## rhombohedral lead zinc telluride (Pb₄Zn₃Te₇) in No. 160
DFT (PBEsol) results
lattice constant a: 4.282 Å
lattice constant c: 75.26 Å
density: 7.996 g/cm³
mean distance to the nearest neighbour: 3.004 Å

## Ba3FeSn2O9 in P-3m1, -1.6% uniaxial strain along [11-20]
DFT (r2SCAN) results
lattice constant a: 5.771 Å
lattice constant c: 7.089 Å
density: 6.981 g/cm³
mean distance to the nearest neighbour: 2.162 Å
shortest distance from Fe to its first shell of neighbours: 1.931 Å
longest distance from Fe to its first shell of neighbours: 2.052 Å

## orthorhombic tantalum niobium phosphide (TaNb₂P₃) in No. 71, at 3 GPa
DFT (r2SCAN) results
lattice constant a: 3.562 Å
lattice constant b: 5.019 Å
lattice constant c: 10.72 Å
density: 7.963 g/cm³
mean distance to the nearest neighbour: 2.480 Å
mean distance from the P site to its 6 nearest neighbours: 2.520 Å

## Pt3Al in Pm-3m, -1% biaxial strain in the (111) plane
DFT (r2SCAN) results
lattice constant a: 3.876 Å
density: 17.47 g/cm³
mean distance to the nearest neighbour: 2.724 Å
shortest distance from Pt to its first shell of neighbours: 2.724 Å
longest distance from Pt to its first shell of neighbours: 2.757 Å
strain normal to the (111) plane: 0.806 %
measured: unstrained Pt3Al (Cu3Au type, Pm-3m): a = 3.876 Å; unstrained Pt3Al (phase not stated): density 17.453 g/cm³ (X-ray)

## triclinic C₈H₂₀Cu₂I₂N₄S₄ in No. 2, at 2 GPa
r2SCAN+D3(BJ) results
lattice constant a: 7.073 Å
lattice constant b: 7.587 Å
lattice constant c: 8.940 Å
density: 2.614 g/cm³
mean distance to the nearest neighbour: 1.278 Å
shortest distance from I to its first shell of neighbours: 2.523 Å
measured: C8H20Cu2I2N4S4 (P-1): a = 7.429, b = 8.076, c = 9.614 Å (single crystal, 296 K, single-crystal X-ray diffraction, on the paper's own axes)

## tetragonal ZrNbSi₂Bi₂ in No. 99, -1.2% uniaxial strain along [001]
DFT (r2SCAN) results
lattice constant a: 3.783 Å
lattice constant c: 8.575 Å
density: 8.909 g/cm³
mean distance to the nearest neighbour: 2.795 Å
shortest distance from Si to its first shell of neighbours: 2.675 Å
longest distance from Si to its first shell of neighbours: 2.802 Å

## tetragonal silver nickel vanadium sulfide (AgNi₂VS₄) in No. 111
DFT (PBEsol) results
lattice constant a: 5.258 Å
lattice constant c: 5.683 Å
density: 4.275 g/cm³
mean distance to the nearest neighbour: 2.238 Å
shortest distance from Ni to its first shell of neighbours: 2.200 Å
longest distance from Ni to its first shell of neighbours: 2.200 Å

## monoclinic CCl₃F₃Si in No. 12, at 1 GPa
HSE06+D3 results
lattice constant a: 11.55 Å
lattice constant b: 9.031 Å
lattice constant c: 6.063 Å
density: 2.138 g/cm³
mean distance to the nearest neighbour: 1.666 Å
shortest distance from F to its first shell of neighbours: 1.347 Å
measured: CCl3F3Si (C2/m): a = 11.644, b = 9.383, c = 6.227 Å (single crystal, single-crystal X-ray diffraction, on the paper's own axes)

## tetragonal yttrium oxide (YO₂) in No. 136
DFT (r2SCAN) results
lattice constant a: 5.141 Å
lattice constant c: 3.558 Å
density: 4.271 g/cm³
mean distance to the nearest neighbour: 2.234 Å

## cubic In₄CdZn₃La₄Mg₄ in No. 215
DFT (r2SCAN) results
lattice constant a: 7.366 Å
density: 5.904 g/cm³
mean distance to the nearest neighbour: 3.166 Å

## TiPt3Al5 in Imm2
DFT (r2SCAN) results
lattice constant a: 4.219 Å
lattice constant b: 12.51 Å
lattice constant c: 5.949 Å
density: 8.126 g/cm³
mean distance to the nearest neighbour: 2.560 Å
shortest distance from Ti to its first shell of neighbours: 2.562 Å

## 4H-ZnS in P63mc, +2% uniaxial strain along [0001]
DFT (PBEsol) results
lattice constant a: 3.768 Å
lattice constant c: 12.64 Å
density: 4.162 g/cm³
mean distance to the nearest neighbour: 2.325 Å
shortest distance from Zn to its first shell of neighbours: 2.325 Å
longest distance from Zn to its first shell of neighbours: 2.344 Å
measured: unstrained ZnS (4H, P63mc): a = 3.82, c = 12.48 Å; unstrained ZnS (wurtzite, P63mc): density 4.1 g/cm³ (synthetic)

## rhombohedral ScGe₃O₆H₃ in No. 160
DFT (r2SCAN) results
lattice constant a: 11.32 Å
lattice constant c: 4.950 Å
density: 3.281 g/cm³
mean distance to the nearest neighbour: 1.405 Å

## tetragonal intermetallic RuRhCo₂Al₄ in No. 139
DFT (r2SCAN) results
lattice constant a: 4.122 Å
lattice constant c: 11.57 Å
density: 7.259 g/cm³
mean distance to the nearest neighbour: 2.504 Å
shortest distance from Ru to its first shell of neighbours: 2.545 Å
longest distance from Ru to its first shell of neighbours: 2.545 Å

## rhombohedral C₄Si in No. 160, +2.4% uniaxial strain along [0001]
DFT (r2SCAN) results
lattice constant a: 2.763 Å
lattice constant c: 35.07 Å
density: 3.272 g/cm³
mean distance to the nearest neighbour: 1.626 Å
shortest distance from Si to its first shell of neighbours: 1.768 Å
longest distance from Si to its first shell of neighbours: 1.945 Å

## cubic perovskite potassium cadmium fluoride
DFT (PBEsol) results
lattice constant a: 4.380 Å
density: 4.120 g/cm³
mean distance to the nearest neighbour: 2.371 Å